DFT results

Formula; Symmetry; System; Functional; Remark; Result; experiment
AgCNO; Cmcm; (010) biaxial strain, ε = +0.8%; HSE06+D3; doubtful: it relaxed to a cell whose proportions differ from the given one's by over 8%; calculated band gap 3.58 eV; unstrained AgCNO (Cmcm): optical gap = 4.0 eV (optical)
CaRhNiGe2; I-4m2; on the lattice of CaRhNiSi2; r2SCAN; -; calculated band gap 0.00 eV; -
Br5MoNa2O; I4mm; -; PBEsol; not the ground state; lowest optical phonon at the zone centre (negative if imaginary) -46.84 cm⁻¹; -
Au6Nb2Ta; R-3m; -; PET-MAD-S 1.6 (machine-learned potential); -; formation energy -0.12 eV per atom; -
Lu5O12ScW; P1; constrained to the YLu5WO12 lattice; r2SCAN; -; static dielectric constant 28.3; -
Bi2S2Te; C2/m; -0.75% uniaxial strain parallel to [100]; r²SCAN+D3(BJ); -; "longest distance from S to its first shell of neighbours 2.749 Å; mean transverse strain 0.265 %"; -
CdI2-type S2Si; -; +0.5% uniaxial strain parallel to [11-20]; HSE06+D3(BJ); -; calculated band gap 2.19 eV; -
BaCa2O8Sr; C2/m; -; MS1; -; formation energy -2.07 eV per atom; -
AsAu2BiCa2; P3m1; -; PBEsol; without LO-TO splitting; highest zone-center phonon 212 cm⁻¹; -
Ta3RuN4; P-3m1; -; HSE06; -; density of states within about 0.2 eV of the Fermi level 0.555 states/eV per atom; -
Nb3Ta2Ti; R-3m; constrained to the Ta2Nb3V lattice; LAK; -; density of states within about 0.2 eV of the Fermi level 1.194 states/eV per atom; -
Al5GaP5Sb; P3m1; -; r2SCAN; -; calculated band gap 0.23 eV; -
wurtz-stannite Ag2CdS4Si; -; (010) biaxial strain, ε = -0.8%; r2SCAN; -; lowest optical phonon at the zone centre (negative if imaginary) 30.47 cm⁻¹; -
chalcopyrite MgSiAs2; I-42d; -; PBEsol0; -; calculated smallest direct gap 2.328 eV; band gap = 1.83 eV
Ge2PbSn3; I-4m2; -; rev-vdW-DF2; -; formation energy 0.11 eV per atom; -
CMo3N3Ti; Pm-3m; -; HSEsol; -; calculated band gap 0.00 eV; -
BeCN2; I-42d; -; r²SCAN0; -; calculated smallest direct gap 6.892 eV; -
Mo3ReV4; Fmmm; -; HISS; -; volume 14.0 Å³ per atom; -
alpha-Pt2Si; -; (100) biaxial strain, ε = +2.4%; MS1; -; calculated band gap 0.00 eV; -
SnSi6C; Pm; -2.25% biaxial strain in the (100) plane; GFN1-xTB (tight binding); without LO-TO splitting; highest zone-center phonon 629 cm⁻¹; -
Zr2Si2TeSe; P4mm; +2% biaxial strain in the (110) plane; r2SCAN; -; "density of states within about 0.2 eV of the Fermi level 0.161 states/eV per atom; energy relative to the unstrained cell 6.996 meV/atom; mean in-plane stress, positive in tension 2.483 GPa"; -
As4Ge2K3Rb; Cm; -1% uniaxial strain parallel to [100]; r2SCAN; without LO-TO splitting; highest zone-center phonon 272 cm⁻¹; -
B2CLaRh2; I4/mmm; constrained to the LaRh2B2N lattice; PBEsol; without LO-TO splitting; highest zone-center phonon 1311 cm⁻¹; -
Cs2H6GeO6; R-3; -; HSE06; -; calculated band gap 5.87 eV; -